DFT results

1. (11$\bar{2}$0) SrZnBiH surface (P3m1, No. 156), 9.0 Å film: r²SCAN+D4 E$_{vac}$ − E$_{CBM}$ 2.76 eV
2. (1 0 0) La$_{2}$Cr$_{2}$CSi$_{2}$ surface (I4/mmm, No. 139), 7.9 Å film: HSE06 (remark: doubtful: it includes the strain energy of another functional's geometry) γ$_{surf}$ 0.67 J m⁻²
3. PtAu$_{3}$ (Pmm2, No. 25), nickel replacing gold (site 1 of 3), 1 in 24: PBEsol substitution energy 0.28 eV
4. W$_{2}$Rh$_{3}$Zn (P4/mmm, No. 123), neutral zinc vacancy, 24-atom cell, from the pure elements: HSE06 (remark: doubtful: it includes the strain energy of another functional's geometry) energy of formation 2.82 eV
5. (1 0 0) TaRh$_{2}$Ni surface (I4/mmm, No. 139), 5.8 Å film: PBEsol density of electronic states g(E) within roughly 0.2 eV on either side of the Fermi level 0.908 states/eV per atom
6. MnAuZn$_{2}$ (I$\bar{4}$m2, No. 119), neutral gold vacancy, 32-atom cell: PBEsol density of electronic states g(E) within roughly 0.4 eV on either side of the Fermi level 0.428 states/eV per atom, spin polarization near the Fermi level -26.01 %, net μ$_{spin}$ per cell 29.01 μB, maximum site-projected spin moment 3.612 μB
7. (1 0 0) actinium oxychloride surface (P4/nmm, No. 129), 6.3 Å film: optPBE-vdW calculated smallest direct gap 3.376 eV
8. CuAl5 (P4/mmm), (101) surface, 5.4 Å film: EAM (force field) γ$_{surf}$ 1.19 J m⁻²
9. HfZr$_{5}$O$_{6}$ (P$\bar{6}$2m, No. 189): SCAN+rVV10 formation energy from the elements -3.02 eV/atom
10. orthorhombic silver aluminate, germanium replacing aluminum, 1 in 8: HSE06 calculated max. energy gap near E$_{F}$ 2.028 eV, calculated highest occupied to lowest unoccupied eigenvalue gap 0.000 eV [measured: undoped AgAlO2 (orthorhombic β, Pna21): band gap 2.95 eV]
11. lacunar spinel Mo$_{4}$AlS$_{8}$ (F$\bar{4}$3m, No. 216): HLE17 density of electronic states g(E) within roughly 0.4 eV on either side of the Fermi level 0.443 states/eV per atom, spin polarization near the Fermi level -34.96 %, maximum site-projected spin moment 0.247 μB
12. Sc$_{5}$ZrRh$_{6}$ (Cmmm, No. 65): HSE06 calculated band-gap energy 0.00 eV
13. (1 0 0) CaPd$_{2}$Zn$_{2}$ surface (I4/mmm, No. 139), 4.1 Å film: HSE06 calculated band-gap energy 0.00 eV
14. Zr3CuAl3Si2 (P31m), Zn substituting for Al, 1 in 9: HSE06 density of electronic states g(E) within roughly 0.4 eV on either side of the Fermi level 0.304 states/eV per atom
15. (11$\bar{2}$0) CoCu$_{2}$ surface (P$\bar{6}$m2, No. 187), 7.4 Å film: r2SCAN γ$_{surf}$ 2.03 J m⁻²
16. RuNbO4 (P-421m), (100) surface, 7.2 Å film: r2SCAN density of electronic states g(E) within roughly 0.2 eV on either side of the Fermi level 0.476 states/eV per atom
17. Ba2SrCr2O8 (R3m), F substituting for O (site 1 of 4), 1 in 16: r2SCAN density of electronic states g(E) within roughly 0.4 eV on either side of the Fermi level 0.313 states/eV per atom, spin polarization near the Fermi level 100 %, net μ$_{spin}$ per cell 5 μB, maximum site-projected spin moment 1.521 μB
18. (1 0 0) YMnVSi$_{2}$ surface (I$\bar{4}$m2, No. 119), 5.7 Å film: PBEsol (remark: doubtful: the cells may be in different spin or electronic states, so their differences needn't come from the stated change) total magnetic moment per atom 0.39 μB per atom
19. (0 0 1) Ti$_{5}$VGa$_{6}$ surface (Immm, No. 71), 11.7 Å film: r2SCAN density of electronic states g(E) within roughly 0.2 eV on either side of the Fermi level 0.687 states/eV per atom
20. (1 0 0) Sc$_{2}$Co$_{2}$Zn surface (Immm, No. 71), 9.8 Å film: rev-vdW-DF2 (remark: doubtful: it includes the strain energy of another functional's geometry) γ$_{surf}$ 1.85 J m⁻²
21. HfTiNi2 (P21/m), (010) surface, 5.9 Å film: r2SCAN density of electronic states g(E) within roughly 0.2 eV on either side of the Fermi level 1.006 states/eV per atom
22. (1 0 0) Ca$_{2}$SnS$_{4}$ surface (Pbam, No. 55), 17.6 Å film: r²SCAN+D3(BJ) ionization energy 5.57 eV
23. (0 1 0) Sc$_{2}$RuGeSi surface (C2/m, No. 12), 6.1 Å film: PBEsol calculated band-gap energy 0.00 eV
24. BiSeI (P21/m), sheet, 3 layers: r²SCAN+D3(BJ) E$_{vac}$ − E$_{CBM}$ 4.52 eV [measured: BiSeI (Pnma): electron affinity 4.1 eV (film, UPS ionisation energy minus the measured optical gap)]